When Lu2Mo2C3 in C2/m, monoclinic ((001) biaxial strain, ε = -0.75%) is calculated with PBEsol, the atomic volume is 14 Å³/atom.

We ran PBEsol+SOC on L21 FeCo2Ga and found that its average DOS within approximately ±0.2 eV of the Fermi level is 0.315 states/eV per atom, its highest spin magnetic moment among all atomic sites is 2.731 μ_B and its largest single-atom μ_orb (magnitude) is 0.052 μ_B.

We ran WC on Rh7Cd in Fm-3m, cubic and found that its calculated bandgap is 0.0 eV.

We ran r2SCAN-L on SnSi7C2 in Cm, monoclinic (remark: doubtful: it includes the strain energy of another functional's geometry) and found that its formation enthalpy is 0.2 eV per atom.

When a 2D sheet of molybdenum ditelluride (+1.6% equibiaxial in-plane strain) is calculated with mBEEF, the calculated bandgap is 0.0 eV.

When WTiIr2O8 in Cmm2, orthorhombic is calculated with r2SCAN, the a-axis lattice constant is 6.632 Å, the b-axis length is 6.720 Å, the length of lattice vector c is 5.915 Å, the density is 9.374 g/cm3, the mean nearest-neighbour distance is 1.929 Å and the minimum distance from O to its nearest neighbors is 1.866 Å.

We ran rev-vdW-DF2 on MgSnSSe in P6_3mc, hexagonal and found that its calculated minimum direct energy gap is 1.729 eV.

When Ti2CuAl in Pmmm, orthorhombic (at 12 gigapascals) is calculated with r2SCAN, the calculated bandgap is 0.0 eV.

We ran PET-MAD-S 1.6 (machine-learned potential) on Au2CdGeSe3Te in Cm and found that its GH is 12.35 GPa, its Young's modulus E in the Hill approximation is 32.79 GPa, its Poisson's ratio (Hill) is 0.327, its polycrystalline P-wave velocity is 2.561 km s⁻¹, its polycrystalline shear wave velocity is 1.298 km s⁻¹ and its Debye temperature from elastic wave velocities is 144.9 K.

Measurements on CuAlS2 (I-42d) find a volume of 18.57 Å³/atom (diffraction). We ran r2SCAN on CuAlS2 in P1 and found that its atomic volume is 18 Å³/atom.

We ran PBEsol on BaLi2Si in P6_3/mmc, hexagonal and found that its formation enthalpy is -0.2 eV per atom.

We ran r2SCAN+D3(BJ) on C2H9N4O4As in Cc, monoclinic (remark: doubtful) and found that its electron band mass is 2.73 m₀.

When WNb in Cmme is calculated with PBEsol, the average DOS within approximately ±0.2 eV of the Fermi level is 0.640 states/eV per atom and the average electron speed at the Fermi level is 6.264 10⁵ m/s.

We ran r2SCAN on CrC2 in P6/mmm, hexagonal (remark: not the ground state) and found that its average DOS within approximately ±0.2 eV of the Fermi level is 0.347 states/eV per atom, its average electron speed at the Fermi level is 4.263 10⁵ m/s, its spin polarization near the Fermi level is -23.38 % and its highest spin magnetic moment among all atomic sites is 2.266 μ_B.

We ran HSE06 on LiPd2Sb in Fm-3m, cubic and found that its bulk modulus K is 119 GPa.

We ran MACE-MPA-0 (machine-learned potential) on Zr4AgC2Bi in P-6m2 and found that its formation enthalpy is -0.6 eV per atom.

When CdZnTe2 in P-4m2, tetragonal (+3% strain applied along the [110] axis) is calculated with HSEsol, the calculated minimum direct energy gap is 1.496 eV and the median optical transition energy is 4.891 eV.

We ran HSEsol on a sheet of InBr3 and found that its VBM depth below vacuum is 8.2 eV.

We ran PBEsol on MnNi2Al4 in R-3m, rhombohedral and found that its average DOS within approximately ±0.2 eV of the Fermi level is 0.645 states/eV per atom, its spin polarization near the Fermi level is -65.42 %, its highest spin magnetic moment among all atomic sites is 1.852 μ_B, its magnetocrystalline anisotropy energy (positive for an easy axis) is -0.023 meV per atom, its magnetocrystalline anisotropy energy density (positive for an easy axis) is -0.278 MJ/m³ and its μ_orb of the most magnetic element is 0.031 μ_B.

We ran PET-OMat-S (machine-learned potential) on SnSe in I4/m (+1.6% biaxial strain in the (001) plane, other dimensions held) and found that its E_strain is 0.865 meV per atom and its half-trace of the in-plane stress tensor (compression negative) is 0.237 GPa.

When Co7Al in Fm-3m, cubic is calculated with MEAM (force field), the bulk modulus K is 204 GPa.

When unstrained U3Si (I4/mcm) is measured, the volume is 19.77 Å³/atom (diffraction). When tetragonal triuranium silicide ((100) biaxial strain, ε = +2.4%) is calculated with PET-OMat-S (machine-learned potential), the atomic volume is 20 Å³/atom.

We ran PBEsol on Sn2GeTe3 in C2/c, monoclinic and found that its formation enthalpy is -0.2 eV per atom.

We ran PBEsol on VMo5N3 in P3m1, trigonal and found that its formation enthalpy is -0.5 eV per atom.

We ran HSE12s on gadolinium dicarbide in C2/c, monoclinic and found that its magnetic moment is 2.4 Bohr magnetons per atom.

When Cs2K4I5Br in Amm2, orthorhombic (sheared by +1.8% between the [001] and [010] axes) is calculated with PBEsol, the harmonic mean of the directional hole effective masses is 1.055 m₀, the E_strain is 0.137 meV per atom and the τ_shear is 0.053 GPa.

We ran PBEsol on MgMn5Se6 in P-62m, hexagonal (remark: doubtful: two programs disagree under PBEsol) and found that its formation enthalpy is -0.3 eV per atom.

When HfTi4N5 in Immm is calculated with LAK, the calculated bandgap is 0.0 eV.

We ran r2SCAN on Zr4Fe7Ge6 in Im-3m, cubic ((001) biaxial strain, ε = +1.5%) and found that its average DOS within approximately ±0.4 eV of the Fermi level is 0.773 states/eV per atom, its spin polarization near the Fermi level is -41.39 %, its highest spin magnetic moment among all atomic sites is 2.758 μ_B, its E_strain is 2.597 meV per atom and its half-trace of the in-plane stress tensor (compression negative) is 2.260 GPa.

When Ga5NAs4 in Imm2, orthorhombic is calculated with PBEsol, the average DOS within approximately ±0.2 eV of the Fermi level is 0.027 states/eV per atom.

When MgCdZnSe3 in P6_3mc, hexagonal is calculated with PBEsol, the Debye temperature from elastic wave velocities is 217.7 K.

When SrNiMnGe2 in I-4m2, tetragonal ((110) biaxial strain, ε = -1.5%) is calculated with WC, the magnetic moment is 0.6 Bohr magnetons per atom.